{"compound": "C3H9ClSi", "space_group": "P21/m", "system": "+2% biaxial strain in the (100) plane", "method": "SG4", "remark": "doubtful", "mh* (harmonic average over directions) [m_e]": 2.399}
{"compound": "Ga4CO4", "space_group": "Cmc21", "method": "LDA", "CBM effective mass [m_e]": 0.27}
{"compound": "Hf3C2Sb", "space_group": "P63/mmc", "method": "HSE06", "DOS within ~0.4 eV of EF [states/eV per atom]": 0.273}
{"compound": "Sn₄VTe₁₀", "space_group": "P3̄m1", "method": "HSEsol", "magnetic moment [μ_B/atom]": 0.2}
{"compound": "Sr3Cu2Zn2As4", "space_group": "P-3m1", "system": "+2.4% biaxial strain in the (0001) plane", "method": "r2SCAN", "DOS within ~0.4 eV of EF [states/eV per atom]": 0.029, "strain energy per atom [meV/atom]": 11.41, "average in-plane stress (σxx + σyy)/2 (tensile > 0) [GPa]": 3.296}
{"compound": "AgCo₄", "space_group": "R3̄m", "method": "PBEsol", "magnetic moment [μ_B/atom]": 1.3}
{"compound": "Mn6Fe3Co2Ni", "space_group": "Cm", "system": "+1.5% biaxial strain in the (001) plane", "method": "PET-OMAD-S (machine-learned potential)", "strain energy per atom [meV/atom]": 6.678, "average in-plane stress (σxx + σyy)/2 (tensile > 0) [GPa]": 6.914}
{"compound": "Au5Li4", "space_group": "I4/mmm", "method": "PET-OMat-S (machine-learned potential)", "average volume per atom [Å^3/atom]": 17}
{"compound": "Ga₄N₂PAs", "space_group": "Cm", "system": "applied [010]–[100] shear of +2.25%", "method": "r2SCAN", "DOS within ~0.2 eV of EF [states/eV per atom]": 0.086, "strain energy per atom [meV/atom]": 1.423, "σ_shear [GPa]": 1.238}
{"compound": "Sc4FePd", "space_group": "P4/mmm", "method": "PBEsol", "theoretical density [g cm⁻³]": 4.973, "average distance from each atom to its closest neighbor [Å]": 2.724, "lattice constant a [Å]": 3.151, "unit-cell edge length c [Å]": 11.51, "mean Pd-site bond distance (CN = 8) [Å]": 2.785}
{"compound": "CsPo", "space_group": "Pbam", "method": "PBEsol", "formation energy from the elements [eV atom⁻¹]": -0.7}
{"compound": "WCuPb₂O₆", "space_group": "Fm3̄m", "method": "TASK", "DOS within ~0.2 eV of EF [states/eV per atom]": 0.204, "near-EF spin polarization [%]": -100, "maximum site-projected spin moment [μB]": 0.700}
{"compound": "Zr3TiTe8", "space_group": "R-3m", "system": "at 1 GPa", "method": "MS-B86bl", "remark": "doubtful", "DOS within ~0.4 eV of EF [states/eV per atom]": 0.329}
{"compound": "NaH6PO6", "space_group": "P212121", "system": "at 5 GPa", "method": "PBEsol", "calculated energy gap [eV]": 5.7}
{"compound": "Mg₃Rh₂", "space_group": "P3̄m1", "system": "cell parameters taken from Rh₂In₃", "method": "PBEsol", "DOS within ~0.2 eV of EF [states/eV per atom]": 0.443}
{"compound": "AlPt₄CoRu₂", "space_group": "P4/mmm", "method": "r2SCAN", "remark": "not the ground state", "DOS within ~0.2 eV of EF [states/eV per atom]": 0.792, "near-EF spin polarization [%]": -0.35, "maximum site-projected spin moment [μB]": 2.267}
{"compound": "Ge₃Sn₂S₂Te₃", "space_group": "R3m", "method": "PET-OMat-S (machine-learned potential)", "lowest optical-branch frequency at the BZ center (negative for an imaginary mode) [cm^-1]": 28.92}
{"compound": "hcp Cd", "space_group": "P6₃/mmc", "system": "at 1.5 GPa", "method": "PET-OMAD-S (machine-learned potential)", "lowest optical-branch frequency at the BZ center (negative for an imaginary mode) [cm^-1]": 38.36}
{"compound": "AgNi₄Ca₂P₃", "space_group": "P4̄m2", "method": "HSE06", "remark": "doubtful", "DOS within ~0.2 eV of EF [states/eV per atom]": 0.351}
{"compound": "C₄H₆N₂Te₂Ge", "space_group": "Pmmn", "method": "LDA", "remark": "doubtful", "mh* (harmonic average over directions) [m_e]": 1.627}
{"compound": "palmierite-type V₂Sr₃O₈", "system": "(101̄0)-plane biaxial strain: -1%", "method": "HSE06", "calculated energy gap [eV]": 5.4, "measured": "unstrained V2Sr3O8 (R-3m): band gap = 3.45 eV (powder, 295 K, UV-visible diffuse reflectance)"}
{"compound": "AlN", "space_group": "F-43m", "system": "at 12 GPa", "method": "G0W0+BSE", "refractive index at λ = 589 nm from the Bethe–Salpeter equation": 2.167, "measured": "AlN (P63mc) at ambient pressure: refractive index = 2.15 (infrared)"}
{"compound": "Rh₄FeZr", "space_group": "F4̄3m", "method": "SevenNet-0 (machine-learned potential)", "remark": "without LO-TO splitting", "ω_max(Γ) [cm^-1]": 366}
{"compound": "In₂GeSTe₂", "space_group": "P3m1", "method": "PET-MAD-S 1.6 (machine-learned potential)", "formation energy from the elements [eV atom⁻¹]": -0.3}